Simulation summary

Calculations on Na2Te [Fm-3m] (+0.8% uniaxial strain along [111]) with SCAN (remark: doubtful: the cell may not be fully relaxed) yield a volume of 31.9 Å³/atom. Measurements on unstrained Na2Te (Fm-3m) find a volume of 32.60 Å³/atom (diffraction).
Calculations on Se5 V2 [Pmmn, orthorhombic] with PBEsol yield a volume of 24.8 Å³/atom.
Calculations on Cd2 Mg1 O6 Zn3 [Cm, monoclinic] with PET-OMat-S+D3(BJ) (machine-learned potential) yield a volume of 13.5 Å³/atom.
Calculations on Hf1 O8 Si1 Sn2 [Cmm2, orthorhombic] with MACE-MPA-0 (machine-learned potential) yield a volume of 11.3 Å³/atom.